DFT results

Calculations on CsVI3 (space group P6_3/mmc, No. 194) (FM spin arrangement) with HSE03 yield a calculated energy gap of 3.1 eV. As measured, unstrained AlP (F-43m) has a smallest direct gap of 3.6 eV (298 K, at zone centre). Calculations on zincblende AlP (+3% [001] uniaxial strain, lateral dimensions fixed) with GW (G0W0 from PBE) yield a calculated direct gap Eg,dir of 3.824 eV. Calculations on Sr2TiNbO6 (space group P4/mmm, No. 123) ((100)-plane biaxial strain: +1.6%) with r2SCAN meta-GGA yield a lattice parameter c of 4.053 angstrom, a volumetric mass density of 5.320 g cm⁻³, a mean nearest-neighbor separation of 2.154 angstrom, a shortest Ti nearest-neighbour distance of 1.986 angstrom, a longest Ti–X distance (X = first-shell neighbor) of 2.027 angstrom and a perpendicular strain ε⊥ along the (100) normal of -1.133 %. Calculations on Mo2TaNbO8 (space group Cmm2) with DFT-LDA yield a lattice parameter a of 6.874 angstrom, a length of lattice vector b of 6.888 angstrom, a lattice parameter c of 5.624 angstrom, a volumetric mass density of 7.405 g cm⁻³, a mean nearest-neighbor separation of 1.975 angstrom and a shortest O nearest-neighbour distance of 1.925 angstrom. Experimentally, AgGaO2 (Pna21) has a volume of 13.59 Å³/atom (293 K, diffraction). Calculations on AgGaO2 (space group P3m1, No. 156) with MACE-MPA-0 (machine-learned potential) yield a mean atomic volume of 14 Å³ per atom. With DFT (PBE), we obtain for Ir2GeSi (space group P2_1, No. 4) ((001)-plane biaxial strain: -0.75%) a lattice parameter a of 4.809 angstrom, a length of lattice vector b of 4.801 angstrom, a lattice parameter c of 4.898 angstrom, a volumetric mass density of 14.25 g cm⁻³, a mean nearest-neighbor separation of 2.507 angstrom and a shortest Ge nearest-neighbour distance of 2.524 angstrom. Calculations on a 2D form of TiSnSe4 (biaxial in-plane strain ε = +1.6%) with DFT (PBE) yield a mean nearest-neighbor separation of 2.627 angstrom, a thickness between the outermost atoms of 3.103 angstrom, a shortest Ti nearest-neighbour distance of 2.604 angstrom and a longest Ti–X distance (X = first-shell neighbor) of 2.611 angstrom. Calculations on Sc4InN5 (space group R-3m) (+3% biaxial strain in the (0001) plane) with DFT (PBEsol) yield a directionally averaged hole effective mass (harmonic mean) of 0.610 m0 and an average in-plane normal stress (+ tensile, − compressive) of 12.69 GPa.